Task: estimate the PBE result for NiZnSn2 [P-3m1] (-3% biaxial strain in the (0001) plane, other dimensions held).
Answer: mean nearest-neighbour distance 2.572 Å, shortest Ni–neighbor distance in the first coordination shell 2.535 Å and maximum first-shell Ni–neighbour separation r$_{max}$ 2.609 Å

Q: What does GW (G0W0@PBE) give for ordered In$_{0.5}$Ga$_{0.5}$YN$_2$ [P$\bar{4}$2m, No. 111]?
A: The calculated energy band gap is 1.10 eV.

Task: estimate the PET-OMat-S (machine-learned potential) result for ordered Ga$_{0.25}$Al$_{0.75}$Sb$_{0.5}$As$_{0.5}$ [Pm, No. 6] (+2% [010] uniaxial strain).
Answer: energy relative to the unstrained structure 2.563 meV per atom and stress along the uniaxial loading direction (positive for tension) 1.542 GPa

Q: What does PBEsol give for Ba2CaIrO6 [Fm-3m] (+2.4% uniaxial strain along [001]) (remark: not the ground state; doubtful)?
A: The density of electronic states g(E) within roughly 0.2 eV on either side of the Fermi level is 0.480 states/eV per atom and the spin polarisation in the vicinity of the Fermi level is 19.10 %.

Q: What does rev-vdW-DF2 give for PtPdSTe [R3m]?
A: The atomic volume is 20.5 Å3/atom.

Task: estimate the PBE+U result for CsNiBF$_6$ [Imma, No. 74].
Answer: calculated E$_g$ sampled on the k-grid (possibly larger than the full-zone gap, set to 0 when less than 0.1 eV) 5.45 eV

Q: What does mBJ give for La2FeCoO6 [P-1] (+3% uniaxial strain along [100])?
A: The highest spin moment of any atom is 4.029 Bohr magnetons.

Task: estimate the PBE result for ordered Sc$_{0.75}$Ga$_{0.25}$N [Pm, No. 6].
Answer: a 4.543 Å, unit cell dimension b 3.622 Å, c-axis length 6.363 Å, crystal density 4.133 g cm⁻³, mean nearest-neighbour distance 2.080 Å and lattice angle β of the conventional cell 90.02 °

Task: estimate the PBEsol result for bismuth arsenide (BiAs) [R3m, No. 160].
Answer: E$_{form}$ -0.02 eV atom⁻¹

Task: estimate the BLYP+D3 result for Ga$_6$P$_3$As$_2$Sb [Cm, No. 8].
Answer: E$_{form}$ -0.42 eV atom⁻¹

Task: estimate the PBEsol+D3(BJ) result for rutile magnesium fluoride [P4$_2$/mnm, No. 136].
Answer: atomic volume 10.8 Å3/atom
In the lab, it shows a volume of 10.88 Å³/atom (diffraction).

Q: What does PBE give for EuSnN$_2$ [P3m1, No. 156]?
A: The total magnetic moment per atom is 1.66 μB/atom.

Task: estimate the PBE result for ordered NiSi$_{0.25}$Ge$_{0.75}$ [Pm, No. 6] (uniaxial strain ∥ [100]: +1.5%, transverse dimensions constant).
Answer: mean nearest-neighbour distance 2.349 Å, shortest Ge–neighbor distance in the first coordination shell 2.357 Å and maximum first-shell Ge–neighbour separation r$_{max}$ 2.866 Å

Task: estimate the PBE+D3(BJ) result for Al$_3$B$_3$N$_4$Sb$_2$ [P3m1, No. 156].
Answer: mean nearest-neighbour distance 1.928 Å, a 2.921 Å and average nearest-neighbor distance at the 3-coordinate Sb site 2.687 Å

Q: What does PET-OMat-S (machine-learned potential) give for Fe$_2$CoMn [P2/m, No. 10]?
A: The bulk modulus K is 150 GPa.

Task: estimate the PBEsol result for 10H-silicon carbide [P3m1, No. 156] (-1% [0001] uniaxial strain).
Answer: a 3.081 Å, c-axis length 24.93 Å, crystal density 3.249 g cm⁻³, mean nearest-neighbour distance 1.878 Å, shortest Si–neighbor distance in the first coordination shell 1.875 Å and maximum first-shell Si–neighbour separation r$_{max}$ 1.884 Å
In experiments on unstrained SiC (10H, P3m1), a = 3.08, c = 25.18 Å. In experiments on unstrained SiC (phase not stated), the density is 3.17 g/cm³ (293 K).